When In$_4$N$_3$P [Cm] is calculated with PET-OMAD-S (machine-learned potential), the formation energy is 0.07 eV atom⁻¹.
We ran RPA@r2SCAN on Pd$_3$In intermetallic [Pm-3m] and found that its formation energy is -0.50 eV atom⁻¹. When Pd3In (I4/mmm) is measured, the formation enthalpy is -212.6 kJ/mol (powder, 320 K, liquid-tin solution calorimetry).
When thallium tin trichloride [R-3] is calculated with DFT-LDA, the formation energy is -1.11 eV atom⁻¹.
When Ba$_2$GaAl intermetallic [R3m] is calculated with optB88-vdW, the formation energy is -0.38 eV atom⁻¹.
We ran TM on MgPb2SnTe2S2 [P2/m] and found that its formation energy is -0.53 eV atom⁻¹.
When K$_2$SnH$_6$ (potassium tin hydride) [P-3m1] is calculated with MACE-MPA-0 (machine-learned potential), the formation energy is -0.04 eV atom⁻¹.
We ran HSE06 hybrid DFT on ZnNi$_2$Si$_2$ (zinc nickel silicide) [I4/mmm] (remark: doubtful: it includes the strain energy of another functional's geometry) and found that its formation energy is -0.13 eV atom⁻¹.
We ran r2SCAN+rVV10 on SnAu$_2$S$_2$Se [Cmc2$_1$] and found that its formation energy is -0.23 eV atom⁻¹.
We ran LDA+SOC on Al$_2$Ga$_2$Sb$_3$As [Pmm2] (remark: doubtful: it includes the strain energy of another functional's geometry) and found that its formation energy is -0.17 eV atom⁻¹.
When LaRu2Cu2C [P4/mmm] is calculated with HSE06 hybrid DFT, the formation energy is -0.11 eV atom⁻¹.
We ran r2SCAN meta-GGA on YMgNO [Pmc2$_1$] and found that its formation energy is -2.30 eV atom⁻¹.
We ran r2SCAN meta-GGA on calcium trisulfide [Aea2] and found that its formation energy is -1.16 eV atom⁻¹.
When TiRuGe (titanium ruthenium germanide) [P-6m2] is calculated with OFR2, the formation energy is -0.49 eV atom⁻¹.
We ran SevenNet-0 (machine-learned potential) on NaBaAgGeSe4 [I-4] and found that its formation energy is -0.94 eV atom⁻¹.
We ran r2SCAN+SOC on ScLaCS [R3m] and found that its formation energy is -1.38 eV atom⁻¹.
We ran MS2 on Ca4GeSe5 [I4] (remark: doubtful: it includes the strain energy of another functional's geometry) and found that its formation energy is -1.73 eV atom⁻¹.
We ran DFT-LDA on MgScAg$_2$ intermetallic [Fm-3m] and found that its formation energy is -0.34 eV atom⁻¹.
We ran r2SCAN+SOC on Sc$_4$Nb$_3$Se (scandium niobium selenide) [Cmmm] and found that its formation energy is 0.16 eV atom⁻¹.
When SrLaPdIn intermetallic [F-43m] is calculated with DFT (PBEsol), the formation energy is -0.44 eV atom⁻¹.
When TaPtAl intermetallic [F-43m] is calculated with DFT-LDA (remark: doubtful: it includes the strain energy of another functional's geometry), the formation energy is -0.66 eV atom⁻¹.
We ran HSE06 hybrid DFT on CoAu$_5$ intermetallic [Cmmm] (remark: not the ground state) and found that its formation energy is -0.04 eV atom⁻¹.
We ran DFT (PBEsol) on CsMgAuSe$_2$ (cesium magnesium gold selenide) [P2/c] (remark: doubtful: it relaxed to a cell whose proportions differ from the given one's by over 8%) and found that its formation energy is -0.95 eV atom⁻¹.
When RbAgGaF$_6$ (rubidium silver gallium fluoride) [C2] is calculated with r2SCAN meta-GGA, the formation energy is -2.38 eV atom⁻¹.
We ran TM on dicobalt boride [I4/mcm] and found that its formation energy is -0.30 eV atom⁻¹.
When TiSi$_2$O$_6$ [P-31m] is calculated with MACE-MPA-0 (machine-learned potential), the formation energy is -2.88 eV atom⁻¹.
When LiNa$_3$Cl$_3$Br [P4/mmm] is calculated with BEEF-vdW, the formation energy is -1.88 eV atom⁻¹.
When PdSrBaO$_2$Se [I4/mmm] is calculated with HSE06 hybrid DFT, the formation energy is -1.83 eV atom⁻¹.
We ran HSE06 hybrid DFT on Ti$_2$TaAu intermetallic [Ama2] (remark: doubtful: it includes the strain energy of another functional's geometry) and found that its formation energy is -0.28 eV atom⁻¹.
When K2TaNbO6 [Cm] is calculated with SOGGA (remark: doubtful: it includes the strain energy of another functional's geometry), the formation energy is -2.64 eV atom⁻¹.
When GaAlIn4P2Sb4 [P1] is calculated with DFT-LDA, the formation energy is -0.17 eV atom⁻¹.
When ScCo2B2 [Fddd] is calculated with HSE06 hybrid DFT (remark: doubtful: it includes the strain energy of another functional's geometry), the formation energy is -0.28 eV atom⁻¹.
When Ca$_4$MgTe$_5$ (calcium magnesium telluride) [Immm] is calculated with SevenNet-l3i5+D3(BJ) (machine-learned potential), the formation energy is -1.50 eV atom⁻¹.